Computed values

[r2SCAN+D3(BJ)] C8H14O6Te2 (space group P-1) (remark: doubtful): direction-averaged hole mass m_h (harmonic mean) = 2.627 mₑ
[HSE06+D3] C6H12N2O8 (space group P-1), pressurized to 4 GPa: atomic volume = 7 Å³/atom [measured: C6H12N2O8 (P-1) at ambient pressure: volume 8.99 Å³/atom (120 K, diffraction)]
[rigid-ion Morse (force field)] SrO (strontium oxide) (space group P63/mmc): atomic volume = 17 Å³/atom [measured: SrO (Fm-3m): volume 17.18 Å³/atom (diffraction)]
[HSE06+D3(BJ)] C10H10Cl2CdN6O2 (space group P-1), at 3 GPa: theoretical lowest direct bandgap = 3.558 eV
[PET-OMat-S (machine-learned potential)] TiNiAgAl (space group F-43m): Hill shear modulus = 30.73 GPa, Hill-averaged Young's modulus = 85.34 GPa, elastic stiffness constant C11 = 198.9 GPa, elastic stiffness constant C12 = 62.04 GPa, elastic stiffness constant C13 = 122.3 GPa, elastic stiffness constant C33 = 139.5 GPa
[PET-OMAD-S (machine-learned potential)] Sn3Pb3Se5Te (space group C2/m): heat of formation = -0.4 eV per atom
[r²SCAN] NbW5 intermetallic (space group C2/m): average DOS within approximately ±0.2 eV of the Fermi level = 0.375 states/eV per atom, Hill shear modulus = 139.0 GPa, Hill-averaged Young's modulus = 360.0 GPa, VRH Poisson's ratio = 0.295, longitudinal wave speed c_L in a polycrystal = 5.257 km/s, transverse elastic wave velocity in the polycrystal = 2.835 km/s
[MACE-MPA-0+D3(BJ) (machine-learned potential)] copper tin oxide CuSnO2 (space group C2/m), -3% biaxial strain parallel to (010): E_strain = 8.325 meV per atom, half-trace of the in-plane stress tensor (compression negative) = -2.693 GPa
[PBEsol] Pt2La3N3P2 (space group I4/mmm): atomic volume = 17 Å³/atom
[mBEEF] Cs2SnCl5Br (space group I4mm): theoretical lowest direct bandgap = 2.941 eV
[GFN1-xTB (tight binding)] Cu8Ga intermetallic (space group I4/mmm), +1% [001] uniaxial strain: atomic volume = 15 Å³/atom
[r²SCAN] MnPt3Ni12 intermetallic (space group P4/mmm): elastic stiffness constant C13 = 168.0 GPa, elastic stiffness constant C33 = 292.6 GPa, elastic stiffness constant C44 = 125.0 GPa, max. atomic spin moment m_s = 3.695 μ_B, VRH Poisson's ratio = 0.302, longitudinal wave speed c_L in a polycrystal = 5.360 km/s
[PET-OMat-S+D3(BJ) (machine-learned potential)] ZrHf4S6Se4 (space group P3m1), pressurized to 1 GPa: atomic volume = 22 Å³/atom
[GFN1-xTB (tight binding)] GaB3N2P2 (space group Pm): atomic volume = 13 Å³/atom
[LAK] Ga5In3As7Sb (space group Pm) (remark: doubtful: it includes the strain energy of another functional's geometry): heat of formation = -0.4 eV per atom
[HSE06+D3(BJ)] Ga2STe2 (space group C2/m), +3.6% [001]/[010] shear strain: theoretical band-gap energy = 1.6 eV
[MACE-MPA-0 (machine-learned potential)] iron cobalt silicide FeCoSi (space group P63/mmc): Hill shear modulus = 68.90 GPa, Hill-averaged Young's modulus = 186.9 GPa, elastic stiffness constant C11 = 359.6 GPa, elastic stiffness constant C12 = 212.2 GPa, elastic stiffness constant C13 = 123.0 GPa, elastic stiffness constant C33 = 331.8 GPa
[PET-OMAD-S (machine-learned potential)] SnSiO4 (space group Cc): atomic volume = 17 Å³/atom
[PBEsol] lithium zirconium cobalt silicide LiZrCoSi (space group F-43m): static relative permittivity = 34
[r²SCAN] cesium titanium fluoride Cs3TiF6 (space group I4/mmm): theoretical band-gap energy = 0.0 eV
[PET-OMAD-S (machine-learned potential)] Ga2Al5As4Bi3 (space group R3m): softest optical mode frequency at q = 0 (negative if unstable) = 22.96 1/cm
[rSCAN] Ba2OTe (space group P4/nmm), -2% biaxial strain parallel to (001): median optical excitation energy = 5.919 eV
[HSE06] rubidium potassium sodium antimonide RbKNaSb (space group P-6m2): crystallographic density D_x = 2.806 g/cm^3, mean nearest-neighbour (NN) spacing = 3.499 Å, lattice parameter along the a axis = 5.677 Å, unit cell dimension c = 11.42 Å, shortest Na–X distance (X any atom) = 3.277 Å
[PET-OMat-S (machine-learned potential)] Zn2P2O7 (zinc pyrophosphate) (space group P21/c): bulk modulus B_0 = 71 GPa
[HSE06] magnesium tantalum nitride Mg2TaN3 (space group C2/c), +0.75% [010] uniaxial strain: longest N bond length in the first coordination shell = 2.227 Å, strain averaged over the two transverse directions = -0.256 %
[r²SCAN] Fe5Pt4Ni intermetallic (space group P4/mmm): softest optical mode frequency at q = 0 (negative if unstable) = 41.97 1/cm
[r²SCAN] barium lead bromide Ba4PbBr10 (space group I4/m): atomic volume = 37 Å³/atom
[PBEsol+SOC] Cr2CdGeO6 (space group R3): net spin moment = 0.6 Bohr magnetons per atom
[rSCAN] cementite-type nickel carbide (remark: doubtful: it includes the strain energy of another functional's geometry): heat of formation = 0.1 eV per atom [measured: Ni3C (R-3c): formation enthalpy 9.2 kcal/mol (298 K)]
[SevenNet-l3i5 (machine-learned potential)] sodium cadmium bromide Na2CdBr4 (space group Cmmm), ε = -2.25% along [001], all other strain components zero: E_strain = 1.631 meV per atom, σ (uniaxial, tension positive) = -0.768 GPa
[MACE-MPA-0 (machine-learned potential)] Ni2AuAl4 (space group R-3m): bulk modulus B_0 = 102 GPa
[PET-OMat-S (machine-learned potential)] SbTeCl, atomically thin sheet: average two-dimensional elastic modulus E_2D = 29.13 N/m